First-principles data

| Compound | Space group | Case | measured | Method | Result |
|---|---|---|---|---|---|
| AuLaCaSSe₂ | Cmcm | under 2 GPa | - | HSE | computed smallest direct gap 1.954 eV |
| Hg₂ZnS₂Se | Cmc2₁ | - | - | HSE | computed band gap 1.05 eV |
| AgNCO | Pm | Pm order with 100% unlike pairs | - | r2SCAN+D3(BJ) | volume 14.1 Å³/atom |
| Ag₆La₂Ca | P6/mmm | -2.4% axial strain in the [112̄0] direction | - | r²SCAN | lattice constant c 3.761 Å; density 7.286 g/cm³; mean distance to the nearest neighbour 2.900 Å; shortest distance from Ca to its first shell of neighbours 3.250 Å; longest distance from Ca to its first shell of neighbours 3.761 Å; mean transverse strain 1.173 % |
| C6H7BrO3 | P1 | - | - | HSE06+D3 | computed band gap 6.21 eV |
| NiSi | Pmmn | - | NiSi (Pnma): volume = 12.09 Å³/atom (diffraction) | OFR2 | volume 11.3 Å³/atom |
| SrCd6Zn4 | P-6m2 | - | - | MACE-MPA-0 (machine-learned potential) | lowest optical phonon at the zone centre (negative if imaginary) 26.14 cm⁻¹ |
| SrCu₂GeS₄ | I4̄2m | - | - | HSE03 | computed smallest direct gap 1.886 eV |
| WTaS₂Se₂ | P3̄m1 | - | - | HSE06+D3(BJ) | computed band gap 0.00 eV |
| W₃SSe₅ | Cm | - | - | r2SCAN+rVV10 | density 8.727 g/cm³; mean distance to the nearest neighbour 2.457 Å; lattice constant a 14.07 Å; lattice constant b 3.333 Å; lattice constant c 8.785 Å; β of the conventional cell 115.3 ° |
| CrCoS₂Br₂ | - | sheet, uniaxial strain of -1% parallel to the shortest primitive vector | - | LDA | largest spin moment on one atom 2.620 μB |
| Al₂Ge₂TeSe | P2/m | - | - | SG4 | mean electron effective mass 0.31 m_e |
| Al₃In₃P₅Sb | P3m1 | - | - | TM | density of states within about 0.4 eV of the Fermi level 0.086 states/eV per atom |
| Pd₃Fe₅Co₂ | P2/m | - | - | optB86b-vdW | net magnetic moment 1.80 μB/atom |
| Sn₅SrTe₆ | C2/m | - | - | r²SCAN | formation energy -0.53 eV/atom |
| Pd₃Al | Pm3̄m | - | - | HSE | density of states within about 0.4 eV of the Fermi level 0.538 states/eV per atom |